First-principles data

Formula; Symmetry; Case; observed; Method; Calculated maximum gap around the Fermi energy [eV]; Calculated occupied-unoccupied gap [eV]
Cu2SiS3; Cmc21; antimony on the copper site (Sb_{Cu}), 1 in 12; undoped Cu2SiS3 (Cc): band gap = 2.56 eV (powder); hybrid DFT (HSE06); 1.298; 1.298